Computed values

compound  space group  theory  result  observed
NaAl$_{3}$P$_{2}$Se$_{2}$  P$\bar{4}$m2  r2SCAN+rVV10  volumetric mass density 2.89 g/cm³; energy relative to competing phases 34 meV atom⁻¹; atomization energy per atom 4.04 eV/atom  -
LaAg  Pnma  r2SCAN meta-GGA  atomic volume 28.7 A^3/atom  LaAg (Pm-3m): volume 26.58 Å³/atom (diffraction)